Simulation summary

At the r2SCAN+rVV10 level, tetragonal Cl6Cs2PbPd (I4/mmm, no. 139) (without spin polarization) shows a volume of 29.8 Å³/atom.
According to DFT-r2SCAN, orthorhombic Si5Sr2 (Amm2, no. 38) has a volume of 22.4 Å³/atom.
At the r2SCAN+U level, triclinic FeLi2O6Te (P1, no. 1) shows a volume of 10.3 Å³/atom.
According to DFT-r2SCAN, orthorhombic EuO4Sr3 (Cmmm, no. 65) has a volume of 16.9 Å³/atom.
At the DFT-r2SCAN level, monoclinic CaCu2Sr3 (Pm, no. 6) shows a volume of 36.4 Å³/atom.
According to DFT-r2SCAN, trigonal H3Mn7Ti5 (P3, no. 143) has a volume of 12.3 Å³/atom.
At the DFT-r2SCAN level, wurtz-stannite AgCd2GaS4 shows a volume of 23.4 Å³/atom. Measurements on it find a volume of 23.30 Å³/atom (293 K, diffraction).
At the DFT-r2SCAN level, monoclinic CuF6Mn2 (C2/m, no. 12) shows a volume of 12.1 Å³/atom.
According to r2SCAN+rVV10, monoclinic O5TeTl4 (P2_1, no. 4) has a volume of 18.1 Å³/atom.
According to r2SCAN+rVV10, Cs2AgBiI6 (Fm-3m) has a volume of 43.4 Å³/atom.
According to DFT-r2SCAN, monoclinic Lu2O6PbTi (P2_1/m, no. 11) has a volume of 13.9 Å³/atom.
At the DFT-PBE level, cubic BeIrLiSi (F-43m, no. 216) shows a volume of 11.6 Å³/atom.
At the DFT-r2SCAN level, rhombohedral Co15Li2Y2 (R-3m, no. 166) shows a volume of 12.8 Å³/atom.
At the r2SCAN+rVV10 level, KSi2N3 (Cmc21) shows a volume of 11.1 Å³/atom.
According to r2SCAN+rVV10, orthorhombic Cl5PbY (P2_12_12_1, no. 19) has a volume of 27.0 Å³/atom.
According to r2SCAN+rVV10, orthorhombic Ba4CdP4Zn (I222, no. 23) has a volume of 29.3 Å³/atom.